Computed values

When LiN3 (R-3m) is calculated with GGA-PBEsol (remark: doubtful: the cell is unstable against strain in DFT), the elastic tensor component C11 is 58.29 GPa, the elastic tensor component C12 is 19.12 GPa, the elastic tensor component C13 is 17.55 GPa, the elastic tensor component C33 is 165.7 GPa and the elastic tensor component C44 is -15.61 GPa. When rhombohedral LaAlO3 is calculated with GGA-PBEsol (remark: doubtful: the cell is unstable against strain in DFT), the elastic tensor component C11 is 265.0 GPa, the elastic tensor component C12 is 219.4 GPa, the elastic tensor component C13 is 97.05 GPa, the elastic tensor component C33 is 407.6 GPa and the elastic tensor component C44 is 88.31 GPa. Measurements on it find a C11 of 337 GPa (Brillouin scattering and ultrasound), a C12 of 151 GPa (Brillouin scattering and ultrasound), a C13 of 93 GPa (Brillouin scattering and ultrasound), a C33 of 411 GPa (Brillouin scattering and ultrasound) and a C44 of 121 GPa (Brillouin scattering and ultrasound). When delafossite AgInO2 (No. 166) (at p = 16 GPa) is calculated with GGA-PBEsol, the elastic tensor component C11 is 238.5 GPa, the elastic tensor component C12 is 130.2 GPa, the elastic tensor component C13 is 158.2 GPa, the elastic tensor component C33 is 469.4 GPa and the elastic tensor component C44 is -6.80 GPa. We ran PET-OMat-S (machine-learned potential) on LaSi2 (No. 139) (remark: doubtful: the cell is unstable against strain in DFT) and found that its elastic tensor component C11 is 78.30 GPa, its elastic tensor component C12 is 40.05 GPa, its elastic tensor component C13 is 3.15 GPa, its elastic tensor component C33 is 219.2 GPa and its elastic tensor component C44 is -27.56 GPa.